hafnium titanium nitride (HfTi5N6) (C2/m, monoclinic), +1.6% isotropic strain within the (010) plane by PET-MAD-S 1.6 (machine-learned potential) → energy relative to the unstrained structure 7.425 meV per atom, half-trace of the in-plane stress tensor (compression negative) 7.255 GPa
strontium gallium arsenide (SrGa2As2) (P2_1/c, monoclinic), -3% isotropic strain within the (001) plane by TASK (remark: doubtful: the k-points may have missed a band edge, or a crossing of bands) → calculated min. direct gap 2.164 eV
strontium titanate (R3m, rhombohedral) by MACE-MPA-0 (machine-learned potential) → volume 12.4 Å³ per atom [experiment: SrTiO3 (Pm-3m): volume 11.91 Å³/atom (diffraction)]
PdCu3 intermetallic (Pmmm, orthorhombic) by GGA-PBEsol → mass density 10.09 g cm⁻³, average nearest-neighbor distance 2.530 Å, unit-cell parameter a 2.681 Å, cell length b 3.455 Å, lattice parameter c 5.278 Å, average distance from the Cu site to its 12 nearest neighbors 2.582 Å
A15 Cr3Ge, -2% [110] uniaxial strain by DFT-LDA → D(E) averaged from about 0.2 eV below to about 0.2 eV above E_F 0.733 states/eV per atom
Na4Br3Cl (Pm-3m, cubic) by rev-vdW-DF2 → volume 25.2 Å³ per atom
silver arsenide (Pm-3m, cubic) by PET-OMAD-S (machine-learned potential) → shear modulus (VRH average) 27.91 GPa, VRH Young's modulus 76.89 GPa, elastic stiffness constant C11 137.9 GPa, elastic stiffness constant C12 87.90 GPa, elastic stiffness constant C44 30.05 GPa, Poisson's ratio (Hill) 0.377
BiSbS3 (R3m, rhombohedral) by DFT-LDA → E_form -0.34 eV atom⁻¹